formula & space group & system & experiment & method & remark & result \\
\hline
FeNiI$_4$ & - & substitutional Te impurity at the I site (next to 3 Ni) in a sheet, 6.25% Te substitution & - & PBEsol & - & work function φ 4.9 eV \\
VHfZrNbO8 & I-4 & - & - & PBEsol & doubtful: the cell and its end members may not have kept one structure & ΔE$_{mix}$ vs. I$\bar{4}$ VHf$_2$NbO$_8$ and I$\bar{4}$ VZr$_2$NbO$_8$ 0.003 meV/atom \\
ScTaFe2 & Fm-3m & (110) surface, 8.6 Å film & - & PBEsol & doubtful & mean nearest-neighbour (NN) spacing 2.497 Å; slab thickness between the outermost nuclei 6.999 Å; min. internuclear distance 2.443 Å \\
Pt$_4$S$_4$TeSe$_3$ & - & 2D form & - & PBEsol & - & lattice constant a 7.290 Å; vertical height h between the lowest and highest atoms 2.773 Å \\
Zn$_3$SSe$_2$ & P3m1, #156 & - & - & HSE06@PBE & - & calculated bandgap energy 2.3 eV \\
GaAl$_2$PSbAs & P1, #1 & - & - & r2SCAN & - & mean interatomic distance between antimony and its 4 nearest neighbouring atoms 2.630 Å \\
Sn$_2$GeC$_3$Si$_4$ & Cm, #8 & - & - & LDA & doubtful: it includes the strain energy of another functional's geometry & enthalpy of formation 0.3 eV/atom \\
Bi$_2$Se$_3$ (dibismuth triselenide) & C2/m, #12 & - & Bi2Se3 (R-3m): volume = 28.38 Å³/atom (diffraction) & PBE+D3(BJ) & - & mean atomic volume 28 Å³/atom \\